First-principles data

La₂ScAlO₆ in P6̄m2, no. 187 by mBJ => hole effective mass (harmonic mean over directions) 2.801 m_0
VMo₂S₆, free-standing 2D crystal by GGA-PBEsol => work function Φ 5.60 eV
InP (indium monophosphide), +1.2% [110]/[001] shear strain by PBE+D3(BJ) => calculated electronic band gap 0.51 eV; vs lab value: unstrained InP (zinc blende, F-43m): band gap = 1.34 eV (300 K)
ZrMo₃N₄ in P3̄m1, no. 164, pressure: 3 GPa by revTPSS => electronic density of states near the Fermi level (within about 0.2 eV) 0.379 states/eV per atom
aktashite (Cu₆Hg₃As₄S₁₂), +1.5% strain along the [0001] axis, no transverse cell relaxation by revPBE+D3(BJ) => uniaxial stress σ (positive in tension) 1.442 GPa
Mo₃VTe₈ in P6̄m2, no. 187 by GGA-PBE => total magnetic moment per atom 0.08 μB per atom
xenotime-type scandium(III) phosphate, -0.5% equibiaxial strain in (001) by GGA-PBEsol => strain along the (001) plane normal 0.307 %
La₃AlB in Pm3̄m, no. 221 by GGA-PBE => crystallographic density Dx 5.090 g/cc, average nearest-neighbour interatomic distance 2.866 Å, cell parameter a 5.293 Å, avg. NN distance at the B site (6 neighbors) 2.646 Å
InSn in P6₃/mmc, no. 194 by WC => electronic density of states near the Fermi level (within about 0.2 eV) 0.503 states/eV per atom, Fermi-surface average of vF 10.41 10⁵ m/s
fluorite cadmium difluoride, -1.5% uniaxial deformation along [110] by GGA-PBEsol (remark: without LO-TO splitting) => ω_max(Γ) 308 cm^-1; vs lab value: unstrained CdF2 (Fm-3m): highest zone-centre phonon = 315 cm⁻¹ (300 K, Raman scattering)
ZrSiC₂ in R3m, no. 160, +4.5% equibiaxial strain in (0001) by GGA-PBE => calculated smallest direct gap 1.244 eV
Sn₄S₃Se₅ in P3m1, no. 156 by PBE+D3(BJ) => formation energy from the elements -0.20 eV atom⁻¹
Cd₃MnSe₄ in Pmm2, no. 25 by r2SCAN+rVV10 => total magnetic moment per atom 0.00 μB per atom
cubic perovskite RbMgF3 in Pm-3m by GGA-PBE => mean atomic volume 14.0 Å³ per atom
alpha-Sn in Fd-3m, at 3 GPa by optB88-vdW (remark: without LO-TO splitting) => ω_max(Γ) 194 cm^-1; vs lab value: Sn (alpha (diamond cubic), Fd-3m): highest zone-centre phonon = 196.7 cm⁻¹ (film, 300 K, Raman mapping)
Bi2TaNbO8 in Pm by PBE0@PBE => calculated smallest direct gap 4.746 eV